According to MACE-MPA-0 (machine-learned potential), Pd3Se2 (R32) (at 2.5 GPa) has an atomic volume of 18.7 Å³ per atom.
According to HSE06, LaIrZn (P-6m2) (+2.4% uniaxial strain along [1-100], other dimensions held) has a DOS near EF (about ±0.2 eV) of 0.417 states/eV per atom, a Fermi-surface average of vF of 5.009 10⁵ m/s, an E(ε) − E(0) of 4.806 meV/atom and an axial stress under uniaxial loading (tensile positive) of 2.679 GPa.
At the PBEsol level, NbNi2Cu (P4/mmm, No. 123) shows an E_f of 0.02 eV/atom.
At the HSE06 level, Ba2Sr2P2O (I4/mmm) shows an E_f of -1.67 eV/atom.
According to HSE06, ScHfMo4 (F-43m, No. 216) has a bulk modulus of 194 GPa.
At the SevenNet-0 (machine-learned potential) level, Rb2MgO2 (Ibam, No. 72) shows a wavenumber of the lowest-lying optical phonon at the Brillouin zone centre (negative if imaginary) of 44.53 1/cm.
At the r²SCAN level, Ga6SbAs5 (Cm, No. 8) shows an E_f of -0.27 eV/atom.
Measurements on SnSe2 (phase not stated) find a band gap of 1.0 eV (indirect, bulk). According to PBEsol, SnSe2 (Pa-3, No. 205) has a calculated bandgap of 0.00 eV.
According to GLLB-SC, Zn3PI3 (Pm, No. 6) has a mh* (harmonic average over directions) of 0.445 mₑ.
According to vdW-DF3-opt1, Ti3Ru4Cu (Pmmm, No. 47) (remark: doubtful: it includes the strain energy of another functional's geometry) has an E_f of -0.49 eV/atom.
According to HSE06, MgMoSe4 (C2/c) (+1.5% biaxial strain in the (010) plane) has a calculated bandgap of 0.35 eV.
According to r²SCAN, KCaP (P-62m, No. 189) has a crystal density of 2.181 g/cm^3, an average nearest-neighbor distance of 3.108 angstrom, an a-axis length of 7.997 angstrom, a lattice parameter c of 4.543 angstrom and an average of the 12 shortest interatomic distances from the K site of 3.397 angstrom.
At the r2SCAN+D3(BJ) level, V2CAsP (P2/m) (remark: doubtful: the cell and its end members may not have kept one structure) shows a mixing enthalpy with respect to R-3m V2CAs2 and R-3m V2CP2 of 22.68 meV/atom.
According to HISS, YZrPSe (R3m, No. 160) has a calculated bandgap of 0.00 eV.
At the r²SCAN level, In3Al2SbAs4 (R3m, No. 160) shows a crystal density of 4.967 g/cm^3, an average nearest-neighbor distance of 2.562 angstrom, an a-axis length of 4.255 angstrom, a lattice parameter c of 52.45 angstrom and an average of the 4 shortest interatomic distances from the Sb site of 2.749 angstrom.
According to HSE06, NaMgBN2 (I-4m2, No. 119) (-1.5% uniaxial strain along [001]) has a calculated minimum vertical band gap of 4.084 eV.
According to SevenNet-l3i5 (machine-learned potential), Zn2Sn2S3Se (Cm, No. 8) has an atomic volume of 24.2 Å³ per atom.
According to r²SCAN, VPtGa (F-43m) has an atomic volume of 16.7 Å³ per atom.
Experimentally, HfO2 (P21/c) has a volume of 11.53 Å³/atom (diffraction). According to r2SCAN+rVV10+SOC, HfO2 (C2/m) has an atomic volume of 14.4 Å³ per atom.
According to LDA, CoNiAl2 (P4/mmm, No. 123) (on the lattice of CoNiZn2) has a DOS near EF (about ±0.2 eV) of 0.732 states/eV per atom, a Fermi-surface average of vF of 3.442 10⁵ m/s, a largest on-site spin moment of 0.000 μ_B and a spin polarization near the Fermi level of -4.62 %.
At the r²SCAN level, CaSn2Sb (P4/mmm, No. 123) (-3% biaxial strain in the (001) plane) shows a lattice strain perpendicular to the (001) planes of 4.922 %.
According to HSE06, SnZnSe2 (P63mc, No. 186) has a calculated minimum vertical band gap of 1.595 eV.
At the PET-OMAD-S (machine-learned potential) level, Ru2HfSi (P4/mmm, No. 123) shows an atomic volume of 14.3 Å³ per atom.
According to HSE06, PtAl4Ga (P4/mmm, No. 123) has an E_f of -0.56 eV/atom.
According to PET-OMAD-S (machine-learned potential), SrMg5Bi4 (P-3m1, No. 164) has an E_f of -0.43 eV/atom.
At the PBEsol level, Al8N5P3 (P3m1, No. 156) shows a single-crystal elastic constant C33 of 232.1 GPa, a single-crystal elastic constant C44 of 40.83 GPa, a νH of 0.310, an empirical-model Hv of 8.374 GPa, a polycrystalline longitudinal elastic wave velocity vl of 8.352 km s⁻¹ and a polycrystalline shear wave velocity of 4.383 km s⁻¹.
At the PBEsol level, YNiCuZn (R3m, No. 160) shows a DOS near EF (about ±0.2 eV) of 0.564 states/eV per atom, a Fermi-surface average of vF of 5.155 10⁵ m/s, an isotropic shear modulus μ (Hill approximation) of 39.46 GPa, a Hill Young's modulus EH of 103.8 GPa, a single-crystal elastic constant C11 of 182.5 GPa and a single-crystal elastic constant C12 of 84.17 GPa.
According to r²SCAN, Ag2GeMoN4 (I-4, No. 82) (remark: doubtful: two programs disagree under PBEsol) has an E_f of 0.08 eV/atom.
At the SOGGA level, Ba2ZnAgN (P4/mmm) shows an E_f of -0.23 eV/atom.
According to r²SCAN, Pb2SnSTe2 (P3m1, No. 156) has an effective mass of electrons of 0.16 mₑ.
According to LDA, AgCuAlGaTe4 (I-4, No. 82) has a bulk modulus of 57 GPa.
According to OFR2, PdCu4Sb (F-43m) has an atomic volume of 13.6 Å³ per atom.